1. As2 Cs1 Mo2 [I4/mmm], (001)-oriented surface: r²SCAN+rVV10 surface energy 0.46 J/m2
2. rock-salt BaTe [Fm-3m]: HSE06 calculated smallest direct gap 2.71 eV
3. Pd on Rh(100), at 400 K and 0.02 ML/s: VASP (PBE) activation energy for terrace diffusion 0.694 eV, log₁₀(N_isl/cm⁻²) 12.31, uncovered fraction of the seed surface after depositing 1 ML 13.7 %, atoms incorporated in the seed via site exchange 0.0 %
4. Ge1 N1 O1 Tl1 [Pca2_1]: HSE06+D3 cell volume per atom 16.1 Å³/atom
5. NbC on nitride planes Al·Al·Al·Al·Al·Al·Al·Al·Al·Al on GaN at −2% strain, In in channel plane 3: our DFT code (PBE) (remark: planes in order from the GaN) areal carrier density 17.7 10¹²/cm², minimum buckling height of the nitride planes 0.61 angstrom, depth of the electron gas 5.97 angstrom, subband spacing 1.12 eV
6. Al1 I3 Te1 Tl2 [P2_1/c]: r²SCAN+rVV10 cell volume per atom 39.3 Å³/atom
7. Cr2 Ge2 Mg1 [I4/mmm]: PBE magnetic moment per atom 0.00 μ_B/atom
8. Ag2 Bi1 Cl6 Na1 [R-3]: r²SCAN+rVV10 cell volume per atom 25.8 Å³/atom
9. K1 P3 Zn4 [R-3m]: r²SCAN+rVV10 theoretical density 4.16 g cm⁻³, formation energy with respect to competing phases -3 meV/atom, energy of cohesion 2.68 eV per atom
10. Al8 Cu4 Zr1 [I4/mmm]: r²SCAN calculated band gap E_g 0.00 eV
11. cubic antiperovskite Ca3GeO, (110)-oriented surface: r²SCAN IP 1.80 eV
12. WSe2 containing 10^19.85 As atoms/cm³, grown at 600 °C and anion richness 0.15 (0 = anion-poor, 1 = anion-rich): our DFT code (r²SCAN) log10 p (cm^-3) 19.85, dopant chemical potential relative to saturation 0.243 eV
13. hexagonal YAlO3 [P6_3/mmc]: r²SCAN magnetic moment per atom 0.00 μ_B/atom
14. Th3 Yb2 [P-3m1]: r²SCAN+rVV10 cell volume per atom 31.7 Å³/atom
15. Ca1 Cs1 Pt5 Sb2 [P4/mmm]: r²SCAN+rVV10 cell volume per atom 22.9 Å³/atom
16. Cu2 La1 [P6/mmm]: r²SCAN cell volume per atom 20.6 Å³/atom [experimental value: volume = 20.81 Å³/atom (diffraction)]
17. Cl1 Hf2 I1 N2 [P-3m1]: r²SCAN+D4 enthalpy of formation -1.91 eV per atom
18. defect chalcopyrite CdGa2Te4: HSE06 calculated smallest direct gap 2.01 eV
19. Al2 La1 Lu1 O6 [Pmn2_1]: r²SCAN+rVV10 cell volume per atom 10.4 Å³/atom
20. In1 Pt2 Sr2 [Immm], (112)-oriented surface: PBE surface energy 0.61 J/m2
21. Bi2 Ni1 Rh1 [P-3m1]: r²SCAN cell volume per atom 20.2 Å³/atom
22. O12 Sc6 Te1 [R-3]: HSE06 calculated smallest direct gap 5.41 eV
23. Hg1 I2 O2 Pb2 [C2/m], (001)-oriented surface: band alignment in G0W0 (on r²SCAN's bands) ionisation energy of the most stable surface (G₀W₀) 6.82 eV, electron affinity χ at the G_0W_0 level 3.83 eV
24. Ca2 P2 S6 [P2_1/c]: an estimate of Ce³⁺'s light (PBEsol ΔSCF and a learned potential's force constants, scaled to measurement) estimated E_em (Ce³⁺, 5d→4f) 2.62 eV
25. Bi1 Na1 O8 W2 [I-4]: r²SCAN+rVV10 calculated band gap E_g 3.36 eV [experimental value: Bi1 Na1 O8 W2 (alloy, I41/a): band gap = 3.47 eV (optical absorption)]
26. three-coordinated O vacancy next to Sn and Ti dopants in the polar phase of HfO2 (Δμ(O) = −3 eV): VASP (PBEsol, Makov-Payne) thermal depth of the first trapped electron 2.58 eV, optical ionisation energy of the first captured electron 3.76 eV, binding energy E_b 0.665 eV
27. Al2O3: α-Al2O3 with 1 C, 2 O and 2 H added, and 1 Al removed, in charge state −1, structure 065e8f: r²SCAN energy referenced to the starting point -2.89 eV
28. Ba1 Na3 O4 Y1 [Cm]: r²SCAN magnetic moment per atom 0.00 μ_B/atom
29. orthorhombic AgInS2: r²SCAN cell volume per atom 24.7 Å³/atom [experimental value: volume = 24.22 Å³/atom (diffraction)]
30. Rh3 Te8 [P2/m]: PBEsol magnetic moment per atom 0.00 μ_B/atom
31. Cs2BeO2 [P21/c]: r²SCAN+rVV10 enthalpy of formation -2.01 eV per atom
32. cation-first In4PAs3/AlIn3As4 at +0.5% strain with Ge–Ge pairs: PBEsol absolute strain in the barrier layer 0.345 %